Computed values

GdMn2Si2 (I4/mmm, tetragonal), +0.8% biaxial strain parallel to (001) / SevenNet-l3i5 (machine-learned potential) / atomic volume 16.0 Å3/atom
LuNi5 (P6/mmm, hexagonal), uniaxially strained by +1% along [0001] / HSE06 (remark: doubtful) / atomic volume 13.4 Å3/atom [experimental value: unstrained LuNi5 (P6/mmm): volume = 13.39 Å³/atom (diffraction)]
Hf4Se3Te (C2, monoclinic) / PBEsol / atomic volume 19.8 Å3/atom
Mg2Ni2Si3 (C2/m, monoclinic) / MACE-MPA-0 (machine-learned potential) / atomic volume 14.2 Å3/atom
W3MoO12 (Pmm2), -1% biaxial strain in the (010) plane / r2SCAN / atomic volume 13.9 Å3/atom
NO2SrTa (Pmc2_1, orthorhombic), uniaxially strained by +1% along [010] / PBEsol / atomic volume 13.2 Å3/atom
ZrMo3S8 (Imm2), +1% biaxial strain in the (010) plane / r²SCAN+D3(BJ) / atomic volume 19.1 Å3/atom
MgVIr4Ga2 (P4/mmm) / PBEsol / atomic volume 13.8 Å3/atom
CdF6Zr (P-31c, trigonal), -0.5% biaxial strain parallel to (0001) / PET-MAD-S 1.6 (machine-learned potential) / atomic volume 15.5 Å3/atom
Na2CdBr4 (Cmmm) / rSCAN / atomic volume 29.0 Å3/atom
HfNbO6Sr2 (P4/mmm, tetragonal) / optB88-vdW / atomic volume 13.8 Å3/atom
HfPt2S2Se4 (Cm, monoclinic) / PET-OMat-S+D3(BJ) (machine-learned potential) / atomic volume 20.9 Å3/atom
BaO3Zr (I4/mcm, tetragonal) / HSE06 / atomic volume 14.7 Å3/atom [experimental value: BaO3Zr (Pm-3m): volume = 14.73 Å³/atom (diffraction)]
As4S8Sn (F-43m, cubic), under 4.5 GPa / PBEsol / atomic volume 21.1 Å3/atom
CuFe2MoPt4 (P4/mmm, tetragonal), -0.75% biaxial strain parallel to (001) / CHGNet 0.3.0 (machine-learned potential) / atomic volume 14.3 Å3/atom
O6Pb2SnZr (Pm, monoclinic), +0.75% biaxial strain parallel to (001) / PBEsol / atomic volume 14.3 Å3/atom
Bi2LaAlO6 (P4/mmm) / SevenNet-0 (machine-learned potential) / atomic volume 14.5 Å3/atom
Cr7Ta (I4/mmm, tetragonal), under 6 GPa / LDA / atomic volume 11.4 Å3/atom
B2Fe3In2 (Cmmm, orthorhombic) / MACE-MPA-0 (machine-learned potential) / atomic volume 12.2 Å3/atom
CaO8Se2Tl2 (R-3m, rhombohedral) / r2SCAN / atomic volume 15.9 Å3/atom
As2NbPb2Ti (P4mm, tetragonal) / HSEsol / atomic volume 20.4 Å3/atom
Cd2Hg2STe3 (Pmmm, orthorhombic) / r2SCAN / atomic volume 26.5 Å3/atom
Al2Cu4NbTi (P4/mmm, tetragonal), -1% biaxial strain parallel to (001) / r2SCAN / atomic volume 13.6 Å3/atom
alpha-AgGaO2 (R-3m, rhombohedral) / LDA / atomic volume 11.4 Å3/atom [experimental value: AgGaO2 (Pna21): volume = 13.59 Å³/atom (293 K, diffraction)]
Pb3Sn2CdTe6 (C2/m) / r2SCAN / atomic volume 32.9 Å3/atom
AlInPSb (P2_1/m, monoclinic), +1% biaxial strain parallel to (001) / PBEsol / atomic volume 22.5 Å3/atom
CeSi2 (I41/amd) / r2SCAN / atomic volume 19.7 Å3/atom
LaPt2SbAs (P4/nmm) / HSE06 / atomic volume 21.1 Å3/atom
Ni3In2Sn3 (R-3m) / r2SCAN / atomic volume 19.0 Å3/atom
F6MoNi (R-3, rhombohedral), uniaxially strained by +1.2% along [0001] / MACE-MPA-0 (machine-learned potential) / atomic volume 14.3 Å3/atom
CrMo2N4Nb (P3m1, trigonal), P3m1 ordering, 9% unlike pairs / BEEF-vdW / atomic volume 9.9 Å3/atom
CSn13 (I-4m2, tetragonal) / PBEsol / atomic volume 31.6 Å3/atom